Computed values

YZr3 (Pm-3m) was studied in PBE, where its density equals 6.050 g cm⁻³, its average nearest-neighbor distance ⟨d_NN⟩ equals 3.277 angstrom, its a-axis lattice constant equals 4.634 angstrom and its mean Y-site bond distance (CN = 12) equals 3.277 angstrom.
Within r2SCAN+rVV10, rhombohedral Sn2SiC (R3m, No. 160) (at 2 GPa) is found to have a computed VBM–CBM gap of 0.00 eV.
orthorhombic Zn2MgS2Se (Imm2, No. 44) (on the lattice of CdZn2S2Se) was studied in GLLB-SC, where its computed smallest direct gap equals 3.595 eV.
orthorhombic Al2SeS (Pmn21, No. 31) (+1% uniaxial strain along [001]) was studied in PBE, where its a-axis lattice constant equals 3.747 angstrom, its cell parameter along the b axis equals 5.758 angstrom, its c-axis length equals 9.459 angstrom, its density equals 2.685 g cm⁻³, its average nearest-neighbor distance ⟨d_NN⟩ equals 2.356 angstrom and its smallest first-neighbour distance of selenium equals 2.436 angstrom.
Within PET-OMAD-S (machine-learned potential), HfNbC2 (P4/mmm) is found to have a C44 of 123.4 GPa, a Poisson's ratio (Voigt–Reuss–Hill average) of 0.239, an isotropic aggregate V_P of 6.639 km s⁻¹, a transverse acoustic velocity v_T in polycrystalline form of 3.885 km s⁻¹ and a Debye temperature derived from elastic moduli of 567.1 K.
trigonal SnSi5 (P3m1, No. 156) was studied in GW (G0W0 from PBE), where its computed smallest direct gap equals 0.893 eV.
hcp Co was studied in PBE, where its electronic density of states near the Fermi level (within about 0.2 eV) equals 0.836 states/eV per atom, its mean magnitude of the group velocity on the Fermi surface equals 3.494 10⁵ m/s, its near-E_F spin polarization equals -62.14 % and its maximum atom-resolved spin moment equals 1.629 μB. When it is measured, the ordered moment is 1.72 μB (for Co, 0 K, neutron diffraction).
Within PET-OMAD-S (machine-learned potential), orthorhombic InAgSeTe (I212121, No. 24) is found to have a cell volume per atom of 30.1 Å³/atom.
trigonal Hg2SSe (P3m1, No. 156) was studied in PBE, where its bulk modulus B_0 equals 45 GPa.
Within PBE+D3(BJ), trigonal W4S3Se5 (P3m1, No. 156) (+1.5% biaxial strain in the (0001) plane) is found to have an out-of-plane strain normal to (0001) of -0.525 %.
Within LDA, orthorhombic Ge2SSe (Amm2, No. 38) (remark: doubtful) is found to have a hole eff. mass (directional harmonic avg.) of 0.131 m_0.
orthorhombic CSi7 (Pmm2, No. 25) was studied in PBE (remark: without LO-TO splitting), where its highest optical phonon frequency at Γ equals 682 cm^-1.
β-Sn3N4 (P63/m, No. 176) was studied in LDA, where its computed VBM–CBM gap equals 0.19 eV. Experiment gives Sn3N4 (γ, spinel, Fd-3m) a band gap of 1.55 eV.
h-FeYO3 (P63/mmc, No. 194) (+4.5% biaxial strain in the (0001) plane) was studied in r2SCAN (remark: not the ground state), where its maximum atom-resolved spin moment equals 4.088 μB, its energy relative to the unstrained structure equals 27.06 meV/atom and its average of the two in-plane principal stresses (tension taken as positive) equals 7.059 GPa.
TaNb3As2P2 (Cm) (+0.75% biaxial strain in the (010) plane) was studied in PBEsol, where its computed VBM–CBM gap equals 0.00 eV.
Within PBE, rhombohedral Hf3TiC3N (R3m, No. 160) (+2% biaxial strain in the (0001) plane, other dimensions held) is found to have an electronic density of states near the Fermi level (within about 0.2 eV) of 0.146 states/eV per atom, an energy relative to the unstrained structure of 17.10 meV/atom and an average of the two in-plane principal stresses (tension taken as positive) of 11.25 GPa.
cubic Ga4SbP3 (P-43m, No. 215) (on the lattice of Al4SbP3) was studied in PBEsol, where its computed smallest direct gap equals 0.330 eV.
Within PBEsol, orthorhombic Sc4Li12SO11 (Amm2, No. 38) is found to have a density of 2.401 g cm⁻³, an average nearest-neighbor distance ⟨d_NN⟩ of 1.947 angstrom, an a-axis lattice constant of 3.521 angstrom, a cell parameter along the b axis of 13.53 angstrom, a c-axis length of 13.68 angstrom and a mean Sc-site bond distance (CN = 4) of 2.072 angstrom.
Within LDA, Pb4SSe3 (P4/mmm) (remark: doubtful: it includes the strain energy of another functional's geometry) is found to have a ΔE_f of -0.52 eV per atom.
InAuP2O6 (C2) was studied in PBE+D3(BJ), where its mean Au-site bond distance (CN = 6) equals 2.610 angstrom.
A sheet of MoSnS4 was studied in LDA, where its electronic density of states near the Fermi level (within about 0.2 eV) equals 0.404 states/eV per atom.
Within PET-OMat-S (machine-learned potential), orthorhombic ZnK4P2 (C2221, No. 20) is found to have a ΔE_f of -0.39 eV per atom.
Within PBE, tetragonal CaBa2Cl6 (I4/mmm, No. 139) is found to have a lowest zone-center optical phonon frequency (negative if imaginary) of -42.39 cm^-1.
Within WC, ZrSiC2 (P3m1) (P3m1 order with 12% unlike pairs) (remark: doubtful: it includes the strain energy of another functional's geometry) is found to have an E − E(P63mc ordering) of -91.43 meV/atom.
monoclinic W2Nb2S5TeSe2 (Pm, No. 6) (+1.12% shear strain between [010] and [100]) was studied in r2SCAN+D3(BJ), where its average nearest-neighbor distance ⟨d_NN⟩ equals 2.473 angstrom, its smallest first-neighbour distance of sulfur equals 2.412 angstrom and its distance from sulfur to the furthest atom in its first coordination sphere equals 2.448 angstrom.
Within rigid-ion Morse (force field), tetragonal ZrO2 (P42/nmc, No. 137) (+2.4% biaxial strain in the (001) plane) (remark: doubtful) is found to have an energy relative to the unstrained structure of 28.05 meV/atom and an average of the two in-plane principal stresses (tension taken as positive) of 16.29 GPa.
Within LDA, a two-dimensional (2D) nanosheet of TlI is found to have a computed smallest direct gap of 2.401 eV.
Within PBE, tetragonal SnCsI3 (P4/mbm, No. 127) is found to have an electron effective mass m* of 0.13 m_0.
A two-dimensional (2D) nanosheet of Sn3Ge5S4Se4 (+2% biaxial strain in its plane) was studied in LDA (remark: doubtful), where its IP equals 4.99 eV.
monoclinic Ge4SSe3 (Pm, No. 6) was studied in LDA, where its computed VBM–CBM gap equals 0.50 eV. When GeS0.25Se0.75 (alloy, Pnma) is measured, the band gap is 1.27 eV (nanostructure, diffuse reflectance).
Within PBEsol, monoclinic Sn2GeSi5 (Cm, No. 8) (+1.6% uniaxial strain along [001]) is found to have an a-axis lattice constant of 8.039 angstrom, a cell parameter along the b axis of 8.096 angstrom, a c-axis length of 5.834 angstrom, a density of 3.940 g cm⁻³, an average nearest-neighbor distance ⟨d_NN⟩ of 2.447 angstrom and a smallest first-neighbour distance of tin of 2.557 angstrom.
orthorhombic InAl3P4 (Amm2, No. 38) (Imm2 order) was studied in PBE, where its ΔE_f equals -0.51 eV per atom.